Simulation summary

CaPt$_3$P (space group I4mm)
functional: BEEF-vdW
heat of formation: -0.82 eV atom⁻¹

Ba3SrGe2Te8 (space group Pm)
functional: DFT-PBEsol
minimum optical phonon frequency ω$_{min}$ at the Γ point (imaginary modes negative): -34.39 cm^-1

ZrSnO$_4$ (space group Cmmm)
functional: hybrid DFT (HSE06)
remark: doubtful: it includes the strain energy of another functional's geometry
heat of formation: -2.61 eV atom⁻¹

gamma-InSe (space group R3m), +3.38% shear strain between [1-100] and [11-20]
functional: evGW@r²SCAN
calculated energy band gap: 1.52 eV
lab value: unstrained InSe (γ, R3m): band gap = 1.26 eV (single crystal, 300 K, direct)

magnesium metavanadate (space group C2/m)
functional: hybrid DFT (HSE06)
volume: 13.2 Å^3/atom
lab value: volume = 11.28 Å³/atom (diffraction)

BaCaSnBi (space group Pmmm)
functional: DFT-PBEsol
bulk modulus K: 36 GPa

Ga$_2$AlIn$_2$Sb$_5$ (space group R3m)
functional: DFT (r2SCAN)
remark: without LO-TO splitting
highest Γ-point phonon frequency: 318 cm^-1

LaHI2 (space group P63/mmc)
functional: r²SCAN+D3(BJ)
volume: 30.0 Å^3/atom

Pd$_9$In$_2$Sn (space group P-3m1)
functional: DFT (r2SCAN)
heat of formation: -0.49 eV atom⁻¹

Y$_2$In$_2$Se$_5$S (space group Cm), uniaxially strained by -4.5% along [001]
functional: r²SCAN+D3(BJ)
longest Se bond length in the first coordination shell: 2.761 Å
mean lateral strain ε$_{lat}$: 1.527 %

Cs$_2$Mg$_2$PAs (space group P4mm)
functional: hybrid DFT (HSE06)
effective mass of electrons: 0.40 m0

TaIr2B4 (space group Immm)
functional: WC
density of states within about 0.2 eV of the Fermi energy: 0.185 states/eV per atom

NiAl2 (space group P21/m)
functional: r²SCAN+rVV10
volume: 13.2 Å^3/atom

InBPAs (space group Pmm2)
functional: DFT-PBEsol
density of states within about 0.2 eV of the Fermi energy: 0.094 states/eV per atom
Hill shear modulus: 42.85 GPa
Young's modulus E in the Hill approximation: 110.9 GPa
polycrystalline Poisson's ratio ν (Hill average): 0.294
theoretical Vickers hardness (H$_v$, empirical model): 6.471 GPa
polycrystalline P-wave velocity: 5.349 km s⁻¹

silver aluminium telluride (space group Pmn2$_1$), ε$_{biax}$ = +1.6% in the (100) plane
functional: PET-OMat-S (machine-learned potential)
minimum optical phonon frequency ω$_{min}$ at the Γ point (imaginary modes negative): 25.56 cm^-1

PdAu$_2$ (space group C2/m)
functional: DFT (r2SCAN)
minimum optical phonon frequency ω$_{min}$ at the Γ point (imaginary modes negative): 76.79 cm^-1

CsBaSrO$_6$I (space group R3)
functional: SevenNet-0 (machine-learned potential)
elastic Debye temperature θ$_D$: 250.8 K

RuAu (space group P4/nmm)
functional: HISS
calculated energy band gap: 0.00 eV

PtSn$_2$ (space group I4/mcm)
functional: r²SCAN+rVV10
density of states within about 0.2 eV of the Fermi energy: 0.454 states/eV per atom

ZrPtO$_4$ (space group I4$_1$md)
functional: hybrid DFT (HSE06)
remark: doubtful: it includes the strain energy of another functional's geometry
heat of formation: -2.02 eV atom⁻¹

half-Heusler MnCoTe
functional: RPA@PBEsol
remark: doubtful: it includes the strain energy of another functional's geometry
heat of formation: -0.13 eV atom⁻¹

TiAuAl2 (space group P4/mmm)
functional: hybrid DFT (HSE06)
heat of formation: -0.53 eV atom⁻¹

MgCdSSe (space group P3m1), -0.5% biaxial strain in the (0001) plane
functional: hybrid DFT (HSE06)
calculated min. direct gap: 2.384 eV

LiNbO3-type magnesium metatitanate, ε$_{biax}$ = +1% in the (10-10) plane
functional: rigid-ion Morse (force field)
energy difference ΔE with respect to the unstrained lattice: 2.323 meV/atom
average of the two in-plane principal stresses (tension taken as positive): 3.566 GPa